Calculated properties

L12 La3In (Pm-3m), (111) surface, 11.7 Å film
functional: r2SCAN
theoretical electronic band gap: 0.00 eV
observed: bulk La3In (Pm-3m): band gap 0 eV (a metal, no gap)

Al3P2As (#44), neutral P self-interstitial (P_i), 30-atom simulation cell
functional: r2SCAN
maximum host-atom displacement: 1.008 Å

vanadium(IV) oxide, (100) film, thickness ~9 Å, Se replacing the outermost O atoms
functional: PBE
⟨d_NN⟩: 1.944 Å
separation of the outermost nuclei along the surface normal: 10.34 Å
distance from a substituted site to the nearest host atom in the film: 2.440 Å

Sb4SSeTe4 (Cm)
functional: LDA
remark: doubtful: it includes the strain energy of another functional's geometry
formation energy per atom: -0.15 eV per atom

Nb6PtAu (Pm-3)
functional: PBEsol
density of states within about 0.4 eV of the Fermi energy: 1.062 states/eV per atom
Hill shear modulus: 86.44 GPa
E_Hill: 228.8 GPa
polycrystalline Poisson's ratio ν (Hill average): 0.323
polycrystalline P-wave velocity: 5.374 km s⁻¹
polycrystalline shear wave velocity: 2.745 km s⁻¹

normal spinel nickel(II) aluminate, Fe substitutional on Ni (Fe_Ni), 1 in every 4 substituted
functional: HSE06
total spin moment per cell: 10 μ_B
largest atomic spin magnetic moment: 3.251 μ_B

Fe (Fm-3m), (111) surface, 21.6 Å film
functional: LDA
remark: doubtful
density of states within about 0.2 eV of the Fermi energy: 1.798 states/eV per atom

NbWC (#156)
functional: PBEsol
cell length a: 3.079 Å
unit-cell parameter c: 4.756 Å

ordered ZnTe0.5S0.5 (#115)
functional: PBEsol
frequency of the highest optical mode at Γ in the computed cell: 272.6 cm⁻¹
excess enthalpy over a mechanical mixture of F-43m ZnTe and F-43m ZnS: 63.08 meV atom⁻¹

Cd2Zn3S3Se2 (11-20) surface (#160), t_film = 6.0 Å
functional: revTPSS
EA: 3.65 eV

Cd3ZnSSe3 (Cm), (010) surface, 8.3 Å film
functional: PBEsol
EA: 4.17 eV

Na4Li2ZnGa2 (#8)
functional: r²SCAN+D3(BJ)
density of states within about 0.4 eV of the Fermi energy: 0.363 states/eV per atom